Within r2SCAN, monoclinic CaBi₂S₃O (space group Cm, no. 8) is found to have a volume per atom of 25 A^3/atom.
Al4N3P (space group Pm) (+1.5% biaxial strain in the (001) plane) was studied in LDA, where its volume per atom equals 12 A^3/atom.
Experimentally, unstrained SrAl2O4 (P21) has a volume of 13.71 Å³/atom (diffraction). SrAl2O4 (space group C2) (-1.5% biaxial strain in the (010) plane) was studied in rigid-ion Morse (force field), where its volume per atom equals 13 A^3/atom.
Measurements on unstrained SrO2 (I4/mmm) find a volume of 13.76 Å³/atom (diffraction). orthorhombic strontium peroxide (SrO₂) (space group Cmcm, no. 63) (ε_biax = +1% in the (001) plane) was studied in r²SCAN+D3(BJ), where its volume per atom equals 17 A^3/atom.